Calculations on a (0 0 1)-oriented monoclinic ScWN3 surface [P2_1/m] (15.0 Å thick film) with HSE06 hybrid DFT yield an electron affinity of 3.34 eV.
With HSE06 hybrid DFT, we obtain for vanadium substituting for Mo in tetragonal Rb2MoOBr5 [I4mm] (substituted fraction x = 1/4) a calculated maximum gap around the Fermi energy of 1.636 eV, a calculated occupied-unoccupied gap of 1.636 eV, a total spin magnetic moment of the cell of 3 Bohr magnetons and a largest atomic spin magnetic moment of 0.482 Bohr magnetons.
With GW (G₀W₀@HSE06), we obtain for Pt substituting for Al (Pt_Al) (site 1 of 3) in orthorhombic Al4CO4 [Cmc2_1] (substituted fraction x = 1/24) a calculated occupied-unoccupied gap of 2.860 eV.
With rVV10, we obtain for a sheet of AsP [P3m1] (2 layers) a calculated minimum direct band gap of 1.497 eV. Experiment gives bulk P0.5As0.5 (alloy, Cmce) a band gap of 0.26 eV (absorption edge from polarised infrared reflection).
With r²SCAN-L, we obtain for Ga substituting for Sn (Ga_Sn) in trigonal SnPtS2Te2 [P3m1] (11.1% Ga doping) a density of states N(E) averaged over approximately E_F ± 0.4 eV of 0.223 states/eV per atom.
Calculations on a neutral Sn vacancy defect (Vac_Sn) in tetragonal Mg2TiSn [P4/mmm] (32 atoms per supercell) with OFR2 yield a density of states N(E) averaged over approximately E_F ± 0.4 eV of 0.653 states/eV per atom.
Calculations on a (1 1 0)-oriented tetragonal Ta2MnFe surface [P4/mmm] (4.3 Å thick film) with PBEsol+SOC yield a magnetic moment per atom of 0.26 Bohr magnetons per atom.
With HSE06 hybrid DFT, we obtain for a neutral Si-on-Al antisite in SrAlSiN3 [P21] (48-atom cell, from the pure elements) (remark: doubtful: it includes the strain energy of another functional's geometry) a formation energy of 3.22 eV.
Calculations on Pt substituting for Nb in Nb2AlC MAX phase [P63/mmc] (1 in 16) with r2SCAN meta-GGA yield an energy of substitution of 2.03 eV.
Calculations on O substituting for N (O_N) (next to 3 Ca, 2 Hf and 1 Ta) in monoclinic Ca2HfTaN4 [P2/m] (substituted fraction x = 1/16) with r²SCAN+SOC yield a density of states N(E) averaged over approximately E_F ± 0.4 eV of 0.217 states/eV per atom.
Calculations on the (110) surface of Sc3Co2Pd [P4/mmm] (4.4 Å film) with r2SCAN meta-GGA yield an E_vac − E_F of 3.58 eV.
Calculations on a (11-20)-oriented rhombohedral ordered Cd0.25Hg0.75Te surface [R3m] (11.5 Å thick film) with r2SCAN meta-GGA yield a ⟨d_NN⟩ of 2.798 angstrom, an extent of the slab's atomic coordinates along the surface normal of 9.737 angstrom and a shortest interatomic distance d_min of 2.773 angstrom.